First-principles data

At the hybrid DFT (HSE06) level, BaSc<sub>2</sub>S<sub>4</sub>O<sub>12</sub> (P-1) (fixed BaSc<sub>2</sub>Se<sub>4</sub>O<sub>12</sub> cell) shows a theoretical minimum direct energy gap of 5.176 eV.

According to hybrid DFT (HSE06), Ga2Al2B3As7 (R3m) (at 15 GPa) has a theoretical minimum direct energy gap of 1.140 eV.

At the DFT (r2SCAN) level, Cu<sub>2</sub>ZnCdGa<sub>2</sub>S<sub>6</sub> (P1) (+1.2% (001) biaxial strain) shows a theoretical minimum direct energy gap of 0.758 eV.

As measured, Sb2SeTe2 (R-3m) has a band gap of 0.34 eV (296 K, optical transmission). According to hybrid DFT (HSE06), tetradymite-type Sb<sub>2</sub>SeTe<sub>2</sub> has a theoretical minimum direct energy gap of 0.203 eV.

At the HSE12 level, ScOCl (Pmmn) shows a theoretical minimum direct energy gap of 6.485 eV and a directional harmonic mean hole mass ⟨1/m<sub>h</sub>*⟩⁻¹ of 0.883 mₑ.

At the HSE06+D3 level, SiIBr2 (C2/m) shows a theoretical minimum direct energy gap of 4.654 eV and a directional harmonic mean hole mass ⟨1/m<sub>h</sub>*⟩⁻¹ of 1.757 mₑ.

At the TASK level, Ba<sub>2</sub>Sc<sub>2</sub>O<sub>5</sub> (C2/m) shows a theoretical minimum direct energy gap of 5.366 eV.

According to HSE06+D3, 1T-PtS<sub>2</sub> (sheared by +4.5% between the [11-20] and [0001] axes) has a theoretical minimum direct energy gap of 1.560 eV, a total energy per atom referenced to zero strain of 2.638 meV atom⁻¹ and a τ of 1.025 GPa.

According to DFT-PBEsol, Cs<sub>2</sub>InF<sub>5</sub> (P4/mmm) (+1.5% equibiaxial strain in (001), other strain components zero) has a theoretical minimum direct energy gap of 5.085 eV.

At the MN12-SX level, Al<sub>2</sub>SeSCl<sub>2</sub> (Pm) ([010] axis strained uniaxially by +1.2%) shows a theoretical minimum direct energy gap of 4.821 eV and a median energy of optical transitions of 8.881 eV.

According to TASK, SrGeF (R-3m) has a theoretical minimum direct energy gap of 1.039 eV.

According to HISS, TiSiC<sub>2</sub> (P-4m2) has a theoretical minimum direct energy gap of 2.252 eV.

As measured, unstrained Ag2ZnSiS4 (monoclinic, Pc) has a band gap of 3.28 eV (direct). At the hybrid DFT (HSE06) level, wurtzite-kesterite Ag<sub>2</sub>ZnSiS<sub>4</sub> ([010] axis strained uniaxially by +3%) shows a theoretical minimum direct energy gap of 3.045 eV, a directional harmonic mean hole mass ⟨1/m<sub>h</sub>*⟩⁻¹ of 0.876 mₑ, a total energy per atom referenced to zero strain of 3.651 meV atom⁻¹ and an applied uniaxial stress (σ > 0 for tension) of 1.810 GPa.

At the hybrid DFT (HSE06) level, Ag1 O3 Se1 (P2₁/m) shows a theoretical minimum direct energy gap of 2.002 eV.

At the DFT-PBEsol level, Pb<sub>4</sub>Zn<sub>2</sub>Se<sub>5</sub>Te (P3m1) shows a theoretical minimum direct energy gap of 0.877 eV.

According to DD-PBE0, HgAlNO (Pmma) has a theoretical minimum direct energy gap of 3.641 eV.